cubic platinum (Fm$\bar{3}$m, No. 225) by r2SCAN -> volume per atom 15.3 Å^3/atom; vs experiment: volume 15.08 Å³/atom (diffraction)
delafossite CuGaO2 (R-3m), +2% biaxial strain in the (0001) plane by LDA -> volume per atom 10.9 Å^3/atom; vs experiment: unstrained CuGaO2 (R-3m): volume 11.32 Å³/atom (diffraction)
rhombohedral magnesium germanium nitride (R3m, No. 160), (0001) plane strained biaxially by -2.4% by PBEsol -> volume per atom 11.5 Å^3/atom
cooperite (platinum monosulfide) by revTPSS -> volume per atom 18.6 Å^3/atom; vs experiment: volume 18.36 Å³/atom (diffraction)